Calculations on rhombohedral CuRuS3 [R-3c] with r²SCAN+rVV10 yield a mean atomic volume of 15.9 A^3/atom.
With r2SCAN, we obtain for orthorhombic EuNi3N3 [Pmm2] a mean atomic volume of 15.5 A^3/atom.
With r2SCAN, we obtain for BaLaSbO5 [P21/c] a mean atomic volume of 15.9 A^3/atom.
Calculations on cubic LuZn11 [Pm-3m] with r2SCAN yield a mean atomic volume of 15.3 A^3/atom.
With r²SCAN+rVV10, we obtain for orthorhombic HgSnSe [Cmme] a mean atomic volume of 26.6 A^3/atom.
Calculations on monoclinic Cu4Mo4S7 [Pc] (non-spin-polarized) with r²SCAN+rVV10 yield a mean atomic volume of 16.2 A^3/atom.
Calculations on triclinic BaAl2O3(TeO3) [P-1] with r2SCAN yield a mean atomic volume of 14.8 A^3/atom.
Calculations on CaFe8As25 [Pm-3] with r2SCAN yield a mean atomic volume of 17.1 A^3/atom.
With r²SCAN+U+rVV10, we obtain for tetragonal LiV2OF7 [P-4c2] a mean atomic volume of 11.9 A^3/atom.
With r2SCAN, we obtain for orthorhombic SrY2O4 [Cmcm] (non-spin-polarized) a mean atomic volume of 14.9 A^3/atom. In experiments on SrY2O4 (Pnma), the volume is 14.58 Å³/atom (diffraction).
With r2SCAN, we obtain for monoclinic Ca3RuO5 [P2_1] a mean atomic volume of 13.0 A^3/atom.
With r2SCAN, we obtain for orthorhombic Y3AlN4 [Pca2_1] a mean atomic volume of 13.7 A^3/atom.
With r2SCAN, we obtain for monoclinic Y2MoO5 [C2/m] a mean atomic volume of 13.2 A^3/atom.
With r2SCAN, we obtain for SrZnSb3 [P21/m] a mean atomic volume of 28.8 A^3/atom.
Calculations on Bi2FeTe5 [P1] with r²SCAN+rVV10 yield a mean atomic volume of 33.6 A^3/atom.
With PBEsol, we obtain for Hg2CdSe2 [R-3m] a mean atomic volume of 25.2 A^3/atom.
Calculations on rhombohedral Cs2SrCdI6 [R3] with r²SCAN+rVV10 yield a mean atomic volume of 49.3 A^3/atom.
With r²SCAN+rVV10, we obtain for Cd2AlAsS2 [R3m] a mean atomic volume of 24.1 A^3/atom.
With r²SCAN+rVV10, we obtain for tetragonal Tl2HgSnTe4 [I-42m] a mean atomic volume of 32.5 A^3/atom. In the lab, Tl2HgSnTe4 (I-42m) shows a volume of 31.54 Å³/atom (175 K, diffraction).
Calculations on Y2GaP3 [Pmn21] with r²SCAN+rVV10 yield a mean atomic volume of 22.1 A^3/atom.
Calculations on hexagonal ScZr3B8 [P6/mmm] with r2SCAN yield a mean atomic volume of 10.2 A^3/atom.
With r2SCAN, we obtain for rhombohedral Sr5VSb4 [R3] a mean atomic volume of 33.4 A^3/atom.
Calculations on tetragonal ordered MnGa0.5Al0.5 [P4/mmm] with r2SCAN yield a mean atomic volume of 14.0 A^3/atom.
With r2SCAN, we obtain for tetragonal Mn2FePt [P4/mmm] a mean atomic volume of 13.6 A^3/atom.